Simulation summary

MACE-MPA-0 (machine-learned potential) gives TiWO₄ in Pc, monoclinic a bulk modulus of 134 GPa.

Experiment gives AlCo (Pm-3m) a bulk modulus of 162 GPa. r2SCAN gives B2 AlCo a bulk modulus of 199 GPa.

PET-OMat-S (machine-learned potential) predicts that ordered NiGe₀.₅Si₀.₅ in P2₁/m, monoclinic has a bulk modulus of 146 GPa.

PET-MAD-S 1.6+D3(BJ) (machine-learned potential) gives In2AlAs2Sb in P3m1 a bulk modulus of 57 GPa.